SrCu₂GeSe₄ in Ama2, No. 40
functional: r²SCAN
volume per atom: 23.9 Å3/atom

chalcopyrite cadmium silicon arsenide in I-42d, No. 122
functional: r2SCAN+rVV10
volume per atom: 23.6 Å3/atom

WTc₂P₁₂ in C2/c, No. 15
functional: r²SCAN
volume per atom: 15.4 Å3/atom

K₃Tl(TeO₃)₂ in P-3, No. 147
functional: r2SCAN+rVV10
volume per atom: 19.8 Å3/atom

Ti2ZnAl in P4/mmm
functional: r²SCAN
volume per atom: 15.8 Å3/atom

Ag₂NiGeO₄ in P2/m, No. 10
functional: r2SCAN+U
volume per atom: 11.9 Å3/atom

Ti₂AsTe₂ in R-3m, No. 166
functional: r2SCAN+rVV10
volume per atom: 23.0 Å3/atom

CeRh4B4 in P42/nmc
functional: r²SCAN
volume per atom: 11.8 Å3/atom

CaZn2F6 in P-31m
functional: r2SCAN+rVV10
volume per atom: 12.8 Å3/atom

Co7Ge8TaTe8 in P1
functional: r²SCAN
volume per atom: 18.5 Å3/atom

Mg₃MoO₆ in R3, No. 146
functional: vdW-DF-cx
volume per atom: 10.6 Å3/atom

BaLaGaO₄ in P2₁2₁2₁, No. 19
functional: r²SCAN
volume per atom: 15.3 Å3/atom
measured: volume 15.42 Å³/atom (diffraction)

TlV₄O₁₀ in C2/m, No. 12
functional: r²SCAN
volume per atom: 13.5 Å3/atom
measured: volume 13.49 Å³/atom (diffraction)

YScAl in Cmcm, No. 63
functional: r²SCAN
volume per atom: 24.0 Å3/atom

YAu₄Si₂ in Cmmm, No. 65
functional: r²SCAN
volume per atom: 18.2 Å3/atom

NiCuZn₂ in P4/mmm, No. 123
functional: r²SCAN
volume per atom: 12.0 Å3/atom

Zr₂CH in P3m1, No. 156, ISPIN = 1
functional: r²SCAN
volume per atom: 13.3 Å3/atom

NiCu₂ in P-3m1, No. 164
functional: r²SCAN
volume per atom: 11.0 Å3/atom

Ac₂CI₂ in R-3m, No. 166, ISPIN = 1
functional: r2SCAN+rVV10
volume per atom: 34.7 Å3/atom

AgCuHgSiSe4 in I-4
functional: r2SCAN+rVV10
volume per atom: 23.7 Å3/atom

Cd₃₂SnTe₃₁ in P-43m, No. 215
functional: r2SCAN+rVV10
volume per atom: 34.7 Å3/atom

Sc₈Ga₇IrF₄₈ in R-3, No. 148, ISPIN = 1
functional: r2SCAN+U
volume per atom: 13.4 Å3/atom

P4S6 in P21/m
functional: r2SCAN+rVV10
volume per atom: 23.4 Å3/atom

K₆CdO₄ in P6₃mc, No. 186
functional: r2SCAN+rVV10
volume per atom: 19.1 Å3/atom